SrB2O4 (Pbcn): theory against experiment

Volume
- calculated, r2SCAN: 12.29 Å³/atom
- calculated, HSE06: 12.44 Å³/atom
- calculated, the RPA on the volume (on r2SCAN's orbitals): 12.16 Å³/atom
- calculated, r2SCAN+rVV10: 12.06 Å³/atom
- calculated, r2SCAN0: 12.16 Å³/atom
- calculated, PBEsol: 12.19 Å³/atom
- experiment: 12.26 Å³/atom (293 K, diffraction)